crystal  symmetry  case  functional  volume [Å³/atom]  experiment
MgSr  #221  -  r²SCAN+rVV10  37  -
Th4As3S  P2/c  -  DFT (r2SCAN)  26  -
ScAgSr2O4  #123  -  DFT (LDA)  16  -
BaMg6O(AsO4)4  R-3m  -  DFT (r2SCAN)  12  -
CdGe2O5  #2  -  r²SCAN+rVV10  11  -
CsBO2  R-3c  -  DFT (r2SCAN)  19  volume = 18.71 Å³/atom (diffraction)
Sc3RbS4  #194  -  DFT (r2SCAN)  21  -
CaNi3P2  C2/m  -  DFT (r2SCAN)  13  -
Ti6CSe2  #12  -  DFT (r2SCAN)  15  -
AlPdZr  #38  -  DFT (PBEsol)  17  -
Si2BAs  #122  -  DFT (r2SCAN)  16  -
CdSb2O6  P-31m  -  DFT (r2SCAN)  13  -
Co4LaBaAs4  #123  -  DFT (r2SCAN)  19  -
Ni7InSi16  Fm-3m  -  DFT (r2SCAN)  14  -
InAg3Ba4  #6  -  DFT (r2SCAN)  37  -
W(N3)6  P-3  -  r²SCAN+rVV10  14  -
Th4C3  #166  NM calculation  r²SCAN+D4  21  -
SnMgBi2O6  #146  -  r²SCAN+rVV10  13  -
ZnLi2SiS4  #82  -  DFT (r2SCAN)  19  -
Bi2Au3Rb3  #166  -  r²SCAN+rVV10  33  -
ZnSrCl4  #88  -  hybrid DFT (HSE06)  26  -
Ni15MgSi8O32  #12  -  r²SCAN+U  9  -
SnZnLa2O6  #14  -  DFT (r2SCAN)  13  -
Bi2Si2O7  #12  -  hybrid DFT (HSE06)  14  -